First-principles data

With HSE06+D3(BJ)-ATM, we obtain for tetragonal O3RuSr (I4/mcm, #140) a highest spin magnetic moment among all atomic sites of 1.136 Bohr magnetons. As measured, O3RuSr (perovskite, Pnma) has an ordered moment of 1.4 μB (for Ru, neutron diffraction).

Calculations on orthorhombic AlCoF7Tl2 (Imma, #74) with PBE+U yield a highest spin magnetic moment among all atomic sites of 2.810 Bohr magnetons.

With DFT (LDA), we obtain for hexagonal ReS2Se2Ta (P-6m2, #187) (remark: doubtful: the smearing may have much effect on the result) a highest spin magnetic moment among all atomic sites of 0.000 Bohr magnetons.

With DFT-PBE, we obtain for rhombohedral AgCrSe2 (R-3m, #166) (keeping the NaCrSe2 lattice) a highest spin magnetic moment among all atomic sites of 2.869 Bohr magnetons. Experimentally, unstrained AgCrSe2 (R3m) has an ordered moment of 2.55 μB (for Cr, powder neutron diffraction).

With DFT-r2SCAN, we obtain for monoclinic B2Mn2Na2O7 (Cc, #9) a highest spin magnetic moment among all atomic sites of 3.730 Bohr magnetons.

With DFT-PBE, we obtain for tau-B6Ni21Sn2 a highest spin magnetic moment among all atomic sites of 0.170 Bohr magnetons.

Calculations on monoclinic FeNaO2 (C2/m, #12) with DFT-r2SCAN yield a highest spin magnetic moment among all atomic sites of 3.907 Bohr magnetons. When FeNaO2 (β, Pna21) is measured, the ordered moment is 4.2 μB (for Fe, 290 K).

With rev-vdW-DF2, we obtain for rhombohedral Co3F8Li2 (R-3m, #166) a highest spin magnetic moment among all atomic sites of 2.657 Bohr magnetons.

Calculations on rhombohedral CrF12K4Pt (R-3m, #166) (+1% biaxial strain parallel to (0001)) with DFT-PBE yield a highest spin magnetic moment among all atomic sites of 1.605 Bohr magnetons, an energy relative to the unstrained structure of 0.263 meV per atom and an average in-plane stress (tensile positive) of 0.254 GPa.

Calculations on rutile VO2 (P42/mnm) with HSEsol yield a highest spin magnetic moment among all atomic sites of 0.843 Bohr magnetons.

Calculations on monoclinic CoLa2O6Ru (P2_1/c, #14) with PBE+U yield a highest spin magnetic moment among all atomic sites of 2.630 Bohr magnetons.

With DFT-HSE06, we obtain for CrPtTe4 (P2/m) (at 8 GPa) a highest spin magnetic moment among all atomic sites of 3.140 Bohr magnetons.

With WC, we obtain for cubic perovskite F3KMn (Pm-3m, #221) a highest spin magnetic moment among all atomic sites of 4.267 Bohr magnetons. When it is measured, the ordered moment is 5 μB (perovskite, for Mn).

Calculations on orthorhombic MnS2 (Pnnm, #58) (under uniaxial strain of +1.5% in the [100] direction, other dimensions fixed) with DFT-PBEsol yield a highest spin magnetic moment among all atomic sites of 1.084 Bohr magnetons, an energy relative to the unstrained structure of 2.716 meV per atom and a σ (uniaxial, tension positive) of 4.330 GPa. In the lab, unstrained MnS2 (Pa-3) shows an ordered moment of 5 μB (for Mn, 4.2 K).

Calculations on tetragonal FFeO3Sr2 (P4/nmm, #129) with DFT-HSE06 yield a highest spin magnetic moment among all atomic sites of 4.172 Bohr magnetons.

Calculations on monoclinic F2FeO2Sb (C2/c, #15) ((100)-plane biaxial strain: +2%, cell clamped out of plane) with DFT (LDA) yield a highest spin magnetic moment among all atomic sites of 4.118 Bohr magnetons.

With DFT-r2SCAN, we obtain for hexagonal As3FeNaO9 (P-6c2, #188) a highest spin magnetic moment among all atomic sites of 3.710 Bohr magnetons.

With DFT-r2SCAN, we obtain for Li2CaMn3O8 (R-3m) a highest spin magnetic moment among all atomic sites of 2.544 Bohr magnetons.

Calculations on monoclinic F5FeNi (C2/c, #15) with DFT-r2SCAN yield a highest spin magnetic moment among all atomic sites of 4.270 Bohr magnetons.

Calculations on tetragonal MnO2 (P4_2nm, #102) (+1.5% biaxial strain parallel to (001)) with PBEsol+U yield a highest spin magnetic moment among all atomic sites of 2.995 Bohr magnetons. In the lab, unstrained MnO2 (P42/mnm) shows an ordered moment of 2.34 μB (for Mn).

Calculations on orthorhombic AlBa2FeO5 (Imma, #74) with PBE+U yield a highest spin magnetic moment among all atomic sites of 4.220 Bohr magnetons.

With DFT-r2SCAN, we obtain for cubic Br6K2Re (remark: not the ground state) a highest spin magnetic moment among all atomic sites of 2.516 Bohr magnetons.

Calculations on shandite Co3S2Sn2 with DFT-PBEsol yield a highest spin magnetic moment among all atomic sites of 0.347 Bohr magnetons. In the lab, Co3S2Sn2 (R-3m) shows an ordered moment of 0.3 μB (rhombohedral shandite, for Co, earlier transport measurements as cited).

Calculations on monoclinic As6Co11Mg3P (Pm, #6) with DFT-PBE yield a highest spin magnetic moment among all atomic sites of 0.270 Bohr magnetons.